DFT results

crystal & symmetry & system & method & remark & result & expt. \\
\hline
CaCu4As2 & R-3m & +4.5% shear strain between [0001] and [1-100] & HISS & - & theoretical band gap 0.0 eV & - \\
CdCo₃Al₂ & P4/mmm & - & PET-OMat-S (machine-learned potential) & - & formation energy -0.3 eV per atom & - \\
Ti₃Au & Cmcm & - & optPBE-vdW & - & formation energy -0.3 eV per atom & - \\
Sn₃S₂Se₄ & Cm & +1.5% biaxial strain in the (001) plane & r²SCAN+D3(BJ) & - & theoretical smallest direct gap 1.101 eV & - \\
NaCdAs & F-43m & - & HSEsol & - & volume 23 Å³ per atom & NaCdAs (Pnma): volume = 22.71 Å³/atom (diffraction) \\
AgY₂Sc & P4/mmm & - & PBEsol & - & lowest optical phonon at the zone centre (negative if imaginary) 91.55 cm⁻¹ & - \\
AlNbO₄ & P2/c & - & PBEsol & without LO-TO splitting & highest zone-center phonon frequency 828 cm⁻¹ & - \\
Ga₂PN & P4/mmm & +1.2% biaxial strain in the (001) plane & PBEsol & - & lowest optical phonon at the zone centre (negative if imaginary) -246.7 cm⁻¹ & - \\
Li₂SrTiO₄ & I4̄2m & on the lattice of Li2BaTiO4 & PBEsol+D3(BJ) & - & static dielectric constant 12 & - \\
Al₂Ga₂AsSb₃ & Pmm2 & - & HSE06 & - & theoretical band gap 0.9 eV & - \\
rock-salt GaSb & - & - & r²SCAN+rVV10 & doubtful: it includes the strain energy of another functional's geometry & formation energy 0.1 eV per atom & GaSb (F-43m): formation enthalpy = -41.9 kJ/mol \\
BaCa₂MgO & P4/mmm & - & WC & - & formation energy -1.2 eV per atom & - \\
zinc-blende CdSe & - & +3% uniaxial strain along [110], other dimensions held & HSE06 & - & lowest optical phonon at the zone centre (negative if imaginary) 151.2 cm⁻¹ & - \\
Sr2Ca2Ru4SiGe3 & I4mm & +2.4% biaxial strain in the (001) plane, other dimensions held & MACE-MPA-0 (machine-learned potential) & - & energy relative to the unstrained cell 13.68 meV/atom; mean in-plane stress, positive in tension 3.978 GPa & - \\
CaAuLi & Imm2 & at 3 GPa & HSE06 & - & lowest optical phonon at the zone centre (negative if imaginary) 57.29 cm⁻¹ & - \\
Zn₂Pb₂SeS₃ & Pm & - & PBEsol & - & bulk modulus 50 GPa & - \\